## chalcopyrite silver gallium ditelluride
r2SCAN meta-GGA results
cell length a: 6.356 Å
cell length c: 12.14 Å
experiment: a = 6.29 Å (chalcopyrite, X-ray diffraction)

## Co7 Ti5 (P$\bar{3}$m1)
DFT (PBEsol) results
cell length a: 4.761 Å
cell length c: 7.494 Å
crystallographic density D$_{x}$: 7.359 g/cc
mean nearest-neighbour distance: 2.436 Å
shortest nearest-neighbor distance: 2.311 Å

## Al3 Ga1 N4 (R3m), As dopant on a N site (site 6 of 8), 12.5% As
r2SCAN meta-GGA results
cell length a: 3.136 Å
cell length c: 66.11 Å
average nearest-neighbor distance at the 4-coordinate dopant site: 2.526 Å
volumetric strain based on volume per atom: 9.999 %

## SrH2O2 (Pnma), Pb substituting for Sr, 1 in 8
r2SCAN meta-GGA results
cell length a: 9.913 Å
b-axis lattice constant: 3.910 Å
cell length c: 6.047 Å
average nearest-neighbor distance at the 11-coordinate dopant site: 2.693 Å
volumetric strain based on volume per atom: 0.771 %

## Ge7 Nb10 (P$\bar{3}$1m)
r2SCAN meta-GGA results
cell length a: 7.807 Å
cell length c: 5.390 Å

## Ca1 In2 Pd4 Sn1 (R$\bar{3}$m)
r2SCAN meta-GGA results
cell length a: 4.710 Å
cell length c: 23.05 Å

## Hf3TaS2Se6 (P2/m)
r2SCAN+D3(BJ) results
cell length a: 8.804 Å
b-axis lattice constant: 3.642 Å
cell length c: 8.841 Å
crystallographic density D$_{x}$: 7.350 g/cc
mean nearest-neighbour distance: 2.582 Å
lattice parameter β (conventional cell): 91.59 degrees

## Be2 Cd2 S1 Te3 (Pmm2)
HSE06 hybrid DFT results
cell length a: 4.092 Å
b-axis lattice constant: 4.164 Å
cell length c: 12.17 Å
crystallographic density D$_{x}$: 5.267 g/cc
mean nearest-neighbour distance: 2.509 Å
mean interatomic distance between cadmium and its 4 nearest neighbouring atoms: 2.729 Å

## MnP-type nickel monosilicide (Pnma)
r2SCAN meta-GGA results
cell length a: 5.131 Å
b-axis lattice constant: 3.327 Å
cell length c: 5.575 Å
crystallographic density D$_{x}$: 6.057 g/cc
mean nearest-neighbour distance: 2.264 Å
shortest nearest-neighbor distance: 2.264 Å
experiment: a = 5.173, b = 3.338, c = 5.605 Å (diffraction, on the paper's own axes), density 5.86 g/cm³ (B31 (MnP type))

## As1 Co1 Ni1 (Pnma)
r2SCAN meta-GGA results
cell length a: 6.064 Å
b-axis lattice constant: 3.494 Å
cell length c: 6.785 Å
crystallographic density D$_{x}$: 8.897 g/cc
mean nearest-neighbour distance: 2.263 Å
shortest nearest-neighbor distance: 2.211 Å

## Cd4S3Se (Pmn21), Ga substituting for Cd (site 1 of 3), 1 in 16
r2SCAN meta-GGA results
cell length a: 8.398 Å
b-axis lattice constant: 7.257 Å
cell length c: 6.864 Å
average nearest-neighbor distance at the 4-coordinate dopant site: 2.378 Å
volumetric strain based on volume per atom: -0.288 %

## Gd1 Sn2 (Cmcm)
DFT (PBEsol) results
cell length a: 4.421 Å
b-axis lattice constant: 16.14 Å
cell length c: 4.309 Å
crystallographic density D$_{x}$: 8.527 g/cc
mean nearest-neighbour distance: 3.068 Å
shortest nearest-neighbor distance: 2.982 Å
experiment: a = 4.431, b = 16.408, c = 4.325 Å (polycrystal, powder X-ray diffraction, on the paper's own axes)